Compound, Symmetry, System, Theory, Result, measured
TiPtSi, F-43m, -, GGA-PBEsol, Hill shear modulus 74.01 GPa; VRH-averaged elastic modulus E 195.3 GPa; C11 246.5 GPa; C12 146.7 GPa; C44 96.36 GPa, -
HfSiC2, P3m1, -, PET-OMat-S (machine-learned potential), Hill shear modulus 46.37 GPa; VRH-averaged elastic modulus E 127.1 GPa; C11 286.2 GPa; C12 96.62 GPa; C13 94.34 GPa; C33 333.9 GPa, -
SrFeCO2, P4/mmm, -, CHGNet 0.3.0 (machine-learned potential), Hill shear modulus 50.39 GPa; VRH-averaged elastic modulus E 127.2 GPa; C11 156.2 GPa; C12 50.25 GPa; C13 44.83 GPa; C33 218.5 GPa, -
GdRu3Si2, P6/mmm, -, MACE-MPA-0 (machine-learned potential), Hill shear modulus 61.36 GPa; VRH-averaged elastic modulus E 164.7 GPa; C11 244.7 GPa; C12 108.3 GPa; C13 157.8 GPa; C33 236.5 GPa, -
RbZnScN2, P-4m2, -, GGA-PBE, Hill shear modulus 18.17 GPa; VRH-averaged elastic modulus E 48.86 GPa; C11 121.2 GPa; C12 57.75 GPa; C13 13.77 GPa, -
MoNbCN, P4/mmm, -, SevenNet-l3i5 (machine-learned potential), Hill shear modulus 76.70 GPa; VRH-averaged elastic modulus E 212.9 GPa; C11 412.8 GPa; C12 341.4 GPa; C13 176.5 GPa; C33 638.5 GPa, -
Ta2Nb5N7, C2/m, -, MACE-MPA-0 (machine-learned potential), Hill shear modulus 72.85 GPa; VRH-averaged elastic modulus E 197.2 GPa, -
Sc2TaNbO8, P2, -, SevenNet-0 (machine-learned potential), "Hill shear modulus 60.70 GPa; VRH-averaged elastic modulus E 162.2 GPa; isotropic Poisson ratio (VRH) 0.336; speed of sound (longitudinal, polycrystalline) 6.597 km s⁻¹; polycrystalline shear wave velocity 3.277 km s⁻¹; θD^el 477.7 K", -
VTi3Si4, Pmmm, -, PET-OMat-S (machine-learned potential), Hill shear modulus 45.28 GPa; VRH-averaged elastic modulus E 122.6 GPa, -
c-ZrO2, -, -, SevenNet-l3i5 (machine-learned potential), "Hill shear modulus 93.41 GPa; VRH-averaged elastic modulus E 247.1 GPa; relative energy E_rel (reference: P21/c structure) 69.89 meV atom⁻¹; isotropic Poisson ratio (VRH) 0.323; speed of sound (longitudinal, polycrystalline) 7.712 km s⁻¹; polycrystalline shear wave velocity 3.947 km s⁻¹", "Young's modulus = 200 GPa (cubic, ceramic, 293 K), Poisson's ratio = 0.31 (cubic, 298 K); ZrO2 (monoclinic, P21/c): shear modulus = 97 GPa (polycrystal, extrapolated to zero porosity); ZrO2 (phase not stated): longitudinal speed of sound = 7020 m/s (ceramic, sample density 5.70 g/cm3), transverse speed of sound = 3660 m/s (ceramic, sample density 5.70 g/cm3)"
ScGaAl2O6, R32, "R32 ordering, 75% unlike pairs", SevenNet-l3i5 (machine-learned potential), "Hill shear modulus 96.69 GPa; VRH-averaged elastic modulus E 251.1 GPa; maximum phonon frequency at Γ (simulation cell) 713.7 cm⁻¹; E − E(R3 ordering) -0.601 meV atom⁻¹; isotropic Poisson ratio (VRH) 0.299; speed of sound (longitudinal, polycrystalline) 8.693 km s⁻¹", -
HfPdS4, P2/m, -, rVV10, Hill shear modulus 21.39 GPa; VRH-averaged elastic modulus E 54.65 GPa; isotropic Poisson ratio (VRH) 0.277, -
Hg2ZnSe3, I-4m2, -, Stillinger-Weber (force field), Hill shear modulus 20.79 GPa; VRH-averaged elastic modulus E 55.49 GPa; C11 91.18 GPa; C12 35.16 GPa; C13 43.59 GPa; C33 76.46 GPa, -
GeSi3, P3m1, -, MACE-MPA-0 (machine-learned potential), Hill shear modulus 49.74 GPa; VRH-averaged elastic modulus E 124.0 GPa; C11 149.8 GPa; C12 55.07 GPa; C13 33.62 GPa; C33 189.5 GPa, -
Sr2TiGeO6, Fm-3m, -, rigid-ion Morse (force field), Hill shear modulus 102.9 GPa; VRH-averaged elastic modulus E 260.1 GPa; C11 269.9 GPa; C12 141.0 GPa; C44 140.7 GPa, -
rock salt SnSe, -, -, GGA-PBEsol, Hill shear modulus 32.52 GPa; VRH-averaged elastic modulus E 81.78 GPa; C11 145.5 GPa; C12 11.50 GPa; C44 19.13 GPa; isotropic Poisson ratio (VRH) 0.257, "SnSe (α, Pnma): shear modulus = 16 GPa, Young's modulus = 39 GPa, Poisson's ratio = 0.22"
GeSi4C5, R3m, -, PET-OMat-S (machine-learned potential), Hill shear modulus 174.6 GPa; VRH-averaged elastic modulus E 405.4 GPa; C11 452.9 GPa; C12 95.30 GPa; C13 48.79 GPa; C33 502.4 GPa, -
PdPtNi6, P4/mmm, -, PET-OMat-S (machine-learned potential), Hill shear modulus 84.52 GPa; VRH-averaged elastic modulus E 221.8 GPa; C11 270.2 GPa; C12 159.6 GPa; C13 160.4 GPa; C33 267.9 GPa, -
Pb2ScTaO6, Amm2, -, SevenNet-l3i5+D3(BJ) (machine-learned potential), "Hill shear modulus 48.20 GPa; VRH-averaged elastic modulus E 126.7 GPa; isotropic Poisson ratio (VRH) 0.314; speed of sound (longitudinal, polycrystalline) 4.489 km s⁻¹; polycrystalline shear wave velocity 2.337 km s⁻¹; θD^el 324.2 K", -
RuRhCo2, P3m1, -, PET-OMat-S (machine-learned potential), Hill shear modulus 113.1 GPa; VRH-averaged elastic modulus E 288.8 GPa; C11 389.1 GPa; C12 145.1 GPa; C13 123.8 GPa; C33 380.3 GPa, -
β-Sn3N4, -, -, MACE-MPA-0 (machine-learned potential), "Hill shear modulus 36.58 GPa; VRH-averaged elastic modulus E 100.2 GPa; relative energy E_rel (reference: I-43d structure) -23.89 meV atom⁻¹; isotropic Poisson ratio (VRH) 0.370; calculated Vickers hardness (empirical relation) 5.524 GPa; speed of sound (longitudinal, polycrystalline) 5.560 km s⁻¹", "Sn3N4 (Fd-3m): nanoindentation hardness = 13 GPa (polycrystal, load 0.003 N, nanoindentation); Sn3N4 (γ, spinel, Fd-3m): shear modulus = 64 GPa (nanoindentation)"
Sc2GaAlN4, P4/mmm, -, PET-OMAD-S (machine-learned potential), Hill shear modulus 158.5 GPa; VRH-averaged elastic modulus E 383.0 GPa; C11 473.6 GPa; C12 57.95 GPa; C13 133.2 GPa; C33 373.1 GPa, -
GeTi3O8, C2/m, -, MACE-MPA-0 (machine-learned potential), "Hill shear modulus 106.6 GPa; VRH-averaged elastic modulus E 271.2 GPa; isotropic Poisson ratio (VRH) 0.272; speed of sound (longitudinal, polycrystalline) 8.636 km s⁻¹; polycrystalline shear wave velocity 4.834 km s⁻¹; θD^el 732.9 K", -
Y2In3N5, Immm, -, PET-MAD-S 1.6 (machine-learned potential), "Hill shear modulus 95.11 GPa; VRH-averaged elastic modulus E 238.3 GPa; isotropic Poisson ratio (VRH) 0.253; speed of sound (longitudinal, polycrystalline) 6.270 km s⁻¹; polycrystalline shear wave velocity 3.606 km s⁻¹; θD^el 501.4 K", -